First-principles data

DFT-r2SCAN run on rhombohedral Nb3Tl2Se6 [R32, rhombohedral] finished: mean atomic volume = 24.6 Å3/atom
DFT-r2SCAN run on orthorhombic Sn2GaLi [C2221, orthorhombic], ISPIN = 1 finished: mean atomic volume = 25.7 Å3/atom
r²SCAN+rVV10 run on monoclinic Al2AgCl7 [Cc, monoclinic] finished: mean atomic volume = 26.2 Å3/atom
DFT-r2SCAN run on Ag2HgSiS4 [I-42m] finished: mean atomic volume = 22.4 Å3/atom
DFT-r2SCAN run on orthorhombic Cs2SbAs2 [Fmmm, orthorhombic] finished: mean atomic volume = 43.6 Å3/atom
DFT-r2SCAN run on tetragonal Cu2GdI5 [I4/m, tetragonal] finished: mean atomic volume = 35.1 Å3/atom
DFT-r2SCAN run on Rb2NaMoF6 [Fm-3m] finished: mean atomic volume = 15.9 Å3/atom [measured: volume = 16.08 Å³/atom (diffraction)]
DFT-PBE run on triclinic rubidium hexafluoroantimonate [P1, triclinic] finished: mean atomic volume = 35.8 Å3/atom
r²SCAN+U run on trigonal Fe2LiF6 [P3, trigonal] finished: mean atomic volume = 11.4 Å3/atom [measured: Fe2LiF6 (P42nm): volume = 11.34 Å³/atom (diffraction)]
DFT-r2SCAN run on tetragonal V5C2N3 [I4/mmm, tetragonal] finished: mean atomic volume = 8.9 Å3/atom
r²SCAN+D4 run on monoclinic PBrCl8 [Cm, monoclinic] finished: mean atomic volume = 28.3 Å3/atom
DFT-PBE run on hexagonal palladium silicide finished: mean atomic volume = 14.4 Å3/atom [measured: volume = 13.94 Å³/atom (diffraction)]